Simulation summary

formula & space group & case & functional & remark & result & experiment \\
\hline
CdScS2Cl & P2/m & - & DFT (LDA) & without LO-TO splitting & highest-frequency Γ mode without LO–TO splitting 351 cm-1 & - \\
CoTiAl & F-43m & - & DFT-PBEsol & - & density of states within about 0.2 eV of the Fermi energy 1.177 states/eV per atom; average band velocity magnitude at EF 3.143 10⁵ m/s & - \\
RbNiBO3 & P2_12_12_1 & - & PBE+U & - & net spin moment 0.00 μB per atom & - \\
AlPAs2 & P-3m1 & - & rVV10 & - & E_f -0.04 eV/atom & - \\
Zn2SSe & P3m1 & biaxially strained by +0.5% in the (0001) plane & PBE+D3(BJ) & - & calculated Eg 1.67 eV & - \\
GeSn4 & R-3m & -1.2% uniaxial strain along [010] & DFT (r2SCAN) & - & density of states within about 0.2 eV of the Fermi energy 0.043 states/eV per atom & - \\
zirconium nitride fluoride & F-43m & - & DFT-PBEsol & - & bulk elastic modulus 215 GPa & - \\
Nb3AsP2 & Imm2 & +2% uniaxial strain along [100] & PET-OMat-S (machine-learned potential) & - & energy relative to the unstrained structure 3.888 meV per atom; applied uniaxial stress (σ > 0 for tension) 3.761 GPa & - \\
Ag2TaNbO6 & R3 & biaxially strained by +2% in the (0001) plane & DFT-PBE & - & unit-cell edge length a 5.681 Å; c-axis length 13.72 Å; D_calc 7.605 g/cm^3; mean distance to the closest neighbouring atom 2.048 Å; shortest bond length from Nb to its first coordination sphere 1.921 Å; largest Nb–ligand distance in the first coordination shell 2.132 Å & - \\
wurtzite aluminium arsenide & - & constrained to the GaAs lattice & GFN1-xTB (tight binding) & without LO-TO splitting & highest-frequency Γ mode without LO–TO splitting 293 cm-1 & unstrained AlAs (zinc blende, F-43m): highest zone-centre phonon = 363 cm⁻¹ (Raman) \\
Ag2MgGeS4 & C2 & - & DFT-PBEsol & - & cell volume per atom 21.7 Å^3/atom & - \\
NbW3S4Se4 & Pm & under uniaxial strain of +1.5% in the [010] direction & DFT-PBE & - & density of states within about 0.4 eV of the Fermi energy 0.239 states/eV per atom & - \\
IrAu3N & Pm-3m & constrained to the IrCu3N lattice & DFT (r2SCAN) & - & density of states within about 0.2 eV of the Fermi energy 0.365 states/eV per atom & - \\
MoW3Te8 & Pm & under uniaxial strain of -2.4% in the [100] direction & PBE+D3(BJ) & doubtful: the cells may differ in a second way, such as a distortion that only some of them made, so their differences needn't come from the stated change & cell volume per atom 24.4 Å^3/atom & - \\
barium metatitanate & Pm-3m & constrained to the SrTiO3 lattice & hybrid DFT (HSE06) & - & calculated min. direct gap 3.316 eV & unstrained BaTiO3 (Pm-3m): band gap = 3.41 eV (thermal gap from high-temperature equilibrium conductivity (above 600 C), conductivity minimum vs PO2) \\
Pb3Zn2S3Se2 & Cm & - & DFT (r2SCAN) & - & E_f -0.67 eV/atom & - \\
Mn3CuN & P-4m2 & - & DFT (r2SCAN) & - & net spin moment 0.00 μB per atom & - \\
FePSe3 & R-3 & external pressure of 6 GPa & PBE+D3(BJ) & doubtful & density of states within about 0.2 eV of the Fermi energy 0.463 states/eV per atom & - \\
Zr3TiO6Se2 & Pm & - & DFT (r2SCAN) & - & unit-cell edge length a 5.796 Å; lattice parameter b 3.535 Å; c-axis length 8.895 Å; D_calc 5.247 g/cm^3; mean distance to the closest neighbouring atom 2.103 Å; angle β between the conventional lattice vectors a and c 92.16 degrees & - \\
ScInN2 & R-3m & biaxially strained by -2% in the (0001) plane & MACE-MPA-0 (machine-learned potential) & - & lowest zone-center optical phonon frequency (negative if imaginary) 110.7 cm-1 & - \\
hexagonal molybdenum monophosphide & - & (0001) biaxial strain, ε∥ = -1.5%, ε⊥ = 0 & PBE+D2 & - & density of states within about 0.2 eV of the Fermi energy 0.368 states/eV per atom; average band velocity magnitude at EF 6.512 10⁵ m/s; energy relative to the unstrained structure 9.914 meV per atom; average in-plane normal stress (+ tensile, − compressive) -7.679 GPa & - \\
Al8As7Sb & Pm & under uniaxial strain of +1.2% in the [010] direction & MACE-MPA-0 (machine-learned potential) & - & energy relative to the unstrained structure 0.921 meV per atom; applied uniaxial stress (σ > 0 for tension) 1.036 GPa & - \\
InGa3Al2Sb6 & Cm & under uniaxial strain of -0.8% in the [010] direction & DFT-PBEsol & - & cell volume per atom 29.7 Å^3/atom & - \\
Pb4S3Se & Cmmm & biaxially strained by +3% in the (001) plane & hybrid DFT (HSE06) & doubtful: it includes the strain energy of another functional's geometry & energy relative to the unstrained structure 23.61 meV per atom & - \\
C49 hafnium disilicide & Cmcm & - & SCAN & - & cell volume per atom 16.0 Å^3/atom & volume = 16.23 Å³/atom (diffraction) \\
KLaTi2O6 & I-42m & under uniaxial strain of +2% in the [001] direction & DFT-PBEsol & - & energy relative to the unstrained structure 3.425 meV per atom; applied uniaxial stress (σ > 0 for tension) 4.739 GPa & - \\
Ge2ZrSnO6 & R3m & at 3 GPa & DFT-PBEsol & - & static dielectric constant κ 15.5 & - \\
In4AsN3 & P-43m & - & DFT (r2SCAN) & - & cell volume per atom 18.4 Å^3/atom & - \\
SrCaTiSnO6 & I-4 & -0.5% biaxial strain in the (100) plane & DFT-PBE & - & c-axis length 8.029 Å; D_calc 5.191 g/cm^3; mean distance to the closest neighbouring atom 2.089 Å; shortest bond length from Sr to its first coordination sphere 2.591 Å; largest Sr–ligand distance in the first coordination shell 3.089 Å; out-of-plane strain normal to (100) 0.395 % & - \\
AgCu2Sn & F-43m & constrained to the AgCu2Ga lattice & optB88-vdW & - & density of states within about 0.2 eV of the Fermi energy 0.204 states/eV per atom; average band velocity magnitude at EF 12.92 10⁵ m/s & - \\
α-PbO2-type zinc(II) fluoride & - & - & PBE+D3(BJ) & - & cell volume per atom 11.8 Å^3/atom & ZnF2 (P42/mnm): volume = 11.56 Å³/atom (diffraction) \\
Al2PCl & P-6m2 & - & rev-vdW-DF2 & - & E_f -0.27 eV/atom & - \\